DFT results

When SiGeO4 (I-4, No. 82) (1:1 superlattice) is calculated with MS0 (remark: doubtful), the hole conductivity effective mass (directional harmonic mean) is 5.011 m₀.

We ran LDA on Hf4Co2NiPd (Pmm2, No. 25) (1:1 superlattice) and found that its calculated band gap is 0.0 eV.

We ran r2SCAN on YLuGe2 (Pbcm, No. 57) (2:2 superlattice) and found that its theoretical density is 7.773 g/cm³, its average nearest-neighbour interatomic distance is 2.795 Å, its unit-cell edge length a is 8.414 Å, its b is 10.60 Å, its c-axis length is 3.921 Å and its mean nearest-neighbour (NN) distance of yttrium for a coordination number of 7 is 3.026 Å.

When YBiIn2O6 (P-3m1, No. 164) (1:1 superlattice) is calculated with MACE-MPA-0 (machine-learned potential), the volume per atom is 15 A^3/atom.

We ran HSE06 on WMnO4 (Cmcm, No. 63) (remark: not the ground state) and found that its net spin moment is 0.8 μB/atom.

When HfSb2 (P4/nmm) is calculated with r2SCAN, the density of electronic states g(E) within roughly 0.4 eV on either side of the Fermi level is 0.330 states/eV per atom.

When Co2HfSi2 (I4/mmm) is calculated with PBEsol, the density of electronic states g(E) within roughly 0.4 eV on either side of the Fermi level is 0.552 states/eV per atom.

When CdCN2 (R-3m) is calculated with LDA (remark: doubtful), the hole conductivity effective mass (directional harmonic mean) is 0.779 m₀.

We ran r2SCAN on Sr2In2Sn3 (C2/m) and found that its unit-cell edge length a is 12.34 Å, its b is 4.636 Å, its c-axis length is 7.792 Å, its theoretical density is 5.938 g/cm³, its average nearest-neighbour interatomic distance is 3.150 Å and its β angle of the conventional unit cell is 107.2 degrees.

When YLuTa2N4 (P-3m1) (1 + 1 superlattice) is calculated with TM, the density of electronic states g(E) within roughly 0.4 eV on either side of the Fermi level is 0.043 states/eV per atom.

We ran SevenNet-l3i5 (machine-learned potential) on GdInO3 (P3m1) (1 + 1 superlattice) and found that its volume per atom is 14 A^3/atom. Experimentally, GdInO3 (P63cm) has a volume of 14.27 Å³/atom (273 K, diffraction).

When Cr3Si-type Ta3Pt is calculated with HSE06, the calculated band gap is 0.0 eV. Experiment gives it a band gap of 0 eV (A15, a metal, no gap).